Computed values

Calculations on V2B3 [Cmcm, no. 63] (+3% uniaxial strain along [100]) with PET-OMat-S (machine-learned potential) yield a volume of 8.5 Å³ per atom. When unstrained V2B3 (Cmcm) is measured, the volume is 8.41 Å³/atom (diffraction).
With HSE06, we obtain for NiAuSn4 [P4/mmm] a volume of 22.6 Å³ per atom.
With r²SCAN+D3(BJ)-ATM+SOC, we obtain for BaGaAlSe4 [P4/nbm] (+1.5% biaxial strain in the (001) plane) a volume of 29.4 Å³ per atom.
With r2SCAN, we obtain for CuAl2AsS2 [I-4m2, no. 119] a volume of 19.8 Å³ per atom.
Calculations on Sc2Pd3Pt [R-3m, no. 166] with PBEsol yield a volume of 16.8 Å³ per atom.
With HSE06, we obtain for Y2Ge [R-3m, no. 166] a volume of 30.6 Å³ per atom.
With r²SCAN+D3(BJ), we obtain for orthorhombic calcium metagermanate perovskite (-0.5% uniaxial strain along [001]) a volume of 10.2 Å³ per atom. In the lab, unstrained CaGeO3 (Pnma) shows a volume of 10.32 Å³/atom (diffraction).
With PBEsol, we obtain for rhombohedral LN [R3c, no. 161] a volume of 10.5 Å³ per atom. Experiment gives LiNbO3 (R3c) a volume of 10.62 Å³/atom (diffraction).
With PBEsol, we obtain for B2 RhY [Pm-3m] a volume of 19.3 Å³ per atom. In the lab, it shows a volume of 19.77 Å³/atom (diffraction).
Calculations on CoGeSi [F-43m, no. 216] with PBEsol yield a volume of 13.5 Å³ per atom.
Calculations on InVO4 [Cmcm] with r2SCAN yield a volume of 13.6 Å³ per atom. In the lab, InVO4 (Cmcm) shows a volume of 13.53 Å³/atom (diffraction).
Calculations on KCoSe2 [R3m, no. 160] with HSE06 yield a volume of 21.2 Å³ per atom.
Calculations on ordered Al0.25Ga0.75P0.5Sb0.5 [C2, no. 5] (-1% biaxial strain in the (100) plane) with PET-OMAD-S (machine-learned potential) yield a volume of 23.7 Å³ per atom.
Calculations on NaNCO [R-3] (at 4 GPa) with PBEsol yield a volume of 14.8 Å³ per atom.
Calculations on TiAg5 [P-62m, no. 189] with r²SCAN+SOC yield a volume of 17.0 Å³ per atom.
With r²SCAN+SOC, we obtain for ZrHfC2 [R3m] a volume of 16.1 Å³ per atom.
With PET-MAD-S 1.6 (machine-learned potential), we obtain for AlB4N3P2 [Imm2] a volume of 9.4 Å³ per atom.
With PET-OMAD-S (machine-learned potential), we obtain for Li3Tl [Fm-3m] (-0.5% biaxial strain in the (111) plane) a volume of 17.7 Å³ per atom. When unstrained Li3Tl (Fm-3m) is measured, the volume is 18.55 Å³/atom (diffraction).
With r²SCAN+SOC, we obtain for YZrP2 [R-3m] a volume of 20.4 Å³ per atom.
With HSE06, we obtain for Fe4CoNi [P2/m, no. 10] a volume of 12.1 Å³ per atom.
With PBEsol+U, we obtain for Gd3GaC [Pm-3m, no. 221] a volume of 23.1 Å³ per atom.
With r²SCAN+D3(BJ)-ATM, we obtain for Na2InGaSe4 [I-4] a volume of 27.8 Å³ per atom.
With AM05, we obtain for 2H-YCuO2 [P6_3/mmc, no. 194] (-0.5% biaxial strain in the (0001) plane) a volume of 15.1 Å³ per atom.
With PET-OMat-S (machine-learned potential), we obtain for CsCl-type CoSi [Pm-3m] a volume of 10.8 Å³ per atom.